Simulation summary

Formula & Space group & Case & Method & Atomic volume [Å^3/atom] & lab value \\
\hline
C & Fd-3m & - & r²SCAN & 5.7 & volume 5.67 Å³/atom (313 K, diffraction) \\
B2AsSb & R3m & at 4 GPa & PET-OMat-S (machine-learned potential) & 15.7 & - \\
Cs3NaCl4 & Pm-3m & - & DFT-LDA & 35.4 & - \\
rock-salt ScN & Fm-3m & - & GGA-PBEsol & 11.2 & volume 11.39 Å³/atom (diffraction) \\
rock-salt AgBr & Fm-3m & at 4 GPa & GGA-PBE & 23.0 & AgBr (Fm-3m) at ambient pressure: volume 24.07 Å³/atom (diffraction) \\
Al3NP2 & P3m1 & -0.8% biaxial strain in the (11-20) plane & PBEsol+D3(BJ) & 16.5 & - \\
Al & I4_1/amd & - & PW91 & 19.3 & Al (Fm-3m): volume 16.41 Å³/atom (diffraction) \\
rock-salt KBr & Fm-3m & - & GGA-PBEsol & 34.8 & volume 35.69 Å³/atom (diffraction) \\
TaNbC2 (tantalum niobium carbide) & P-6m2 & - & vdW-DF-C09 & 11.4 & - \\
magnesite (MgCO3) & R-3c & - & optB88-vdW & 9.6 & volume 9.31 Å³/atom (diffraction) \\
3C-SiC & F-43m & - & GGA-PBEsol & 10.3 & volume 10.35 Å³/atom (diffraction) \\
rock-salt TiN & Fm-3m & - & MACE-MPA-0 (machine-learned potential) & 9.5 & volume 9.51 Å³/atom (diffraction) \\
cubic KTaO3 & - & - & LAK & 12.9 & volume 12.69 Å³/atom (298 K, diffraction) \\
rock-salt CaSe & Fm-3m & - & DFT-LDA & 24.4 & - \\
MgZn2O3 & I-4m2 & - & PET-OMat-S (machine-learned potential) & 12.3 & - \\
B2 RuAl & Pm-3m & -2% biaxial strain in the (001) plane & GGA-PBEsol & 12.9 & unstrained RuAl (Pm-3m): volume 13.39 Å³/atom (diffraction) \\
NaMgAs (sodium magnesium arsenide) & P4/nmm & - & GGA-PBEsol & 22.8 & volume 23.26 Å³/atom (diffraction) \\
cubic AlAs & - & at 2 GPa & DFT-LDA & 22.1 & AlAs (F-43m) at ambient pressure: volume 22.67 Å³/atom (diffraction) \\
layered LiCoO2 & - & +0.75% biaxial strain in the (0001) plane & GGA-PBEsol & 8.0 & unstrained LiCoO2 (R-3m): volume 8.04 Å³/atom (298 K, diffraction) \\
YScIn2N4 (yttrium scandium indium nitride) & I-4m2 & - & r²SCAN & 12.9 & - \\
intermetallic Ir2CuAl & P3m1 & - & GGA-PBEsol & 13.5 & - \\
LiGa3 & Pm-3m & - & rSCAN & 16.0 & - \\
intermetallic Ca3CdHg2 & P-3m1 & - & GGA-PBEsol & 26.1 & - \\
zinc-blende BeTe & - & at 6 GPa & DFT-LDA & 19.8 & - \\